First-principles data

Task: estimate the r2SCAN result for the AlPdRhZr(100) surface (I-4m2) (4.1 Å thin film).
Answer: mean nearest-neighbour (NN) spacing 2.578 angstrom, geometric slab thickness excluding atomic radii 2.443 angstrom and closest atom–atom distance 2.566 angstrom

Q: What does optB86b-vdW give for a Bi_Zr center in SZr (P4/nmm) (1/16 substitution)?
A: The electronic DOS in a window of about ±0.4 eV centered on the Fermi energy is 0.590 states/eV per atom.

Task: estimate the HSE06 result for a Cd_Ga center in C₂GaV₄ (Cmcm) (1/6 substitution) (remark: doubtful: it includes the strain energy of another functional's geometry).
Answer: energy of substitution 2.13 eV

Task: estimate the r2SCAN+SOC result for the C₄TaV₅(100) surface (C2/m) (18.4 Å thin film).
Answer: vacuum work function 4.39 eV

Task: estimate the r2SCAN result for a thin (001)-oriented layer of Mo₂Ta₅ (≈14-Å-thick layer, film plane {310} in the underlying cubic frame, outermost Ta exchanged for Nb).
Answer: electronic DOS in a window of about ±0.2 eV centered on the Fermi energy 0.836 states/eV per atom

Task: estimate the TM result for AlNb₂Ru₃ (P4/mmm).
Answer: electronic DOS in a window of about ±0.4 eV centered on the Fermi energy 0.793 states/eV per atom

Task: estimate the r2SCAN+rVV10 result for a Pt_Cu center (next to 10 Cu, 3 Ni and 1 Y) in Cu₉Ni₃Y (P-1) (1/18 substitution).
Answer: electronic DOS in a window of about ±0.4 eV centered on the Fermi energy 0.504 states/eV per atom

Task: estimate the r2SCAN result for AlCu₂S₃ (Cm).
Answer: electronic DOS in a window of about ±0.4 eV centered on the Fermi energy 0.532 states/eV per atom

Q: What does PBEsol give for the Cu₅In(10-10) surface (P-62m) (4.0 Å thin film)?
A: The vacuum work function is 4.41 eV.

Q: What does r2SCAN give for the (001) surface of Mg4YAg (Pmma) (22.9 Å film)?
A: The mean nearest-neighbour (NN) spacing is 2.846 angstrom, the geometric slab thickness excluding atomic radii is 21.03 angstrom and the closest atom–atom distance is 2.719 angstrom.

Task: estimate the TM result for a Ga_Tl center in O₇Pt₂Tl₂ (Fd-3m) (1/8 substitution).
Answer: calculated largest energy gap near the Fermi level 0.894 eV and calculated HOMO-LUMO gap 0.894 eV

Task: estimate the r2SCAN+rVV10 result for a Cd_In center (site 1 of 2) in InO₃Sc (R3) (1/8 substitution).
Answer: total magnetization of the cell 1 μ_B and largest local magnetic moment (spin contribution) 0.136 μ_B

Task: estimate the HSE06 result for the HT-GePtTi(001) surface (7.5 Å thin film).
Answer: vacuum work function 4.47 eV

Task: estimate the r2SCAN+D4 result for Ag2O3 (Fdd2).
Answer: volume 12.3 Å³ per atom
When it is measured, the volume is 12.36 Å³/atom (diffraction).

Q: What does mBEEF give for the O₂Sr(010) surface (C2/c) (7.6 Å thin film)?
A: The electron affinity is 1.40 eV.

Task: estimate the PBEsol result for HfPt₈ (C2/m).
Answer: volume 15.4 Å³ per atom

Q: What does LDA give for an In_Ni center in Ca₂N₂Ni (I4/mmm) (1/6 substitution)?
A: The largest local magnetic moment (spin contribution) is 0.878 μ_B.

Q: What does SevenNet-l3i5 (machine-learned potential) give for In₂IrLa (Cmcm)?
A: The volume is 23.8 Å³ per atom.

Task: estimate the PBEsol result for the (110) surface of HoPO4 (I41/amd) (4.9 Å film).
Answer: electron affinity 5.99 eV

Q: What does HSE06 give for a Va_Pd⁰ center in InPd₂RhSn₂Y₃ (Cm) (calculated in a cell of 27 atoms)?
A: The electronic DOS in a window of about ±0.4 eV centered on the Fermi energy is 0.413 states/eV per atom.

Task: estimate the PBEsol result for CdH₁₀K₆Zn (I-42m).
Answer: volume 17.5 Å³ per atom

Q: What does r2SCAN give for a thin (101)-oriented layer of AlRh₅ (thickness ≈ 11 Å, indexed as {331} in the underlying cubic cell)?
A: The vacuum work function is 4.54 eV.

Task: estimate the N12 result for PbTi2SnO6 (Amm2).
Answer: formation enthalpy -2.29 eV atom⁻¹

Q: What does PET-OMat-S (machine-learned potential) give for C₂₇La₂Nb₂₅ (Immm) (near configuration)?
A: The E_int of the pair (< 0 for attraction) is -0.503 eV.

Task: estimate the PBEsol result for GeIn₂Te (I-42d).
Answer: lowest Γ-point phonon frequency excluding acoustic modes (imaginary reported as negative) 37.14 cm-1

Q: What does r2SCAN+SOC give for the Mo₆Ti(100) surface (Fmmm) (6.3 Å thin film) (remark: doubtful: it includes the strain energy of another functional's geometry)?
A: The surface formation energy is 3.30 J m-2.

Q: What does HSE06 give for CaIn₇Ir₂ (I4/mmm) (remark: doubtful: it includes the strain energy of another functional's geometry)?
A: The formation enthalpy is -0.33 eV atom⁻¹.

Task: estimate the PBEsol result for cobalt-site vanadium in BCo₂ (I4/mcm) (25% V substitution).
Answer: electronic DOS in a window of about ±0.4 eV centered on the Fermi energy 0.946 states/eV per atom, spin polarization ratio near the Fermi energy -13.78 %, total magnetization of the cell 2.131 μ_B and largest local magnetic moment (spin contribution) 0.788 μ_B

Q: What does HSE06 give for the AlNiRhY₂(100) surface (Imm2) (8.2 Å thin film)?
A: The electronic DOS in a window of about ±0.2 eV centered on the Fermi energy is 0.596 states/eV per atom.

Q: What does HISS+SOC give for the Br₅InNa₄(001) surface (I4/m) (12.2 Å thin film)?
A: The calculated direct gap Eg,dir is 4.340 eV.

Q: What does r2SCAN give for BiSb₃Y₄ (Pm-3m)?
A: The length of lattice vector a is 6.239 angstrom, the crystal density is 6.360 g/cc, the mean nearest-neighbour (NN) spacing is 3.119 angstrom and the mean nearest-neighbour (NN) distance of antimony for a coordination number of 6 is 3.119 angstrom.

Q: What does HSE06 give for rhombohedral BaO₃Ti?
A: The calculated largest energy gap near the Fermi level is 4.078 eV and the calculated HOMO-LUMO gap is 4.078 eV.
Experimentally, BaO3Ti (P4mm) has a band gap of 3.1 eV (undoped, approximate).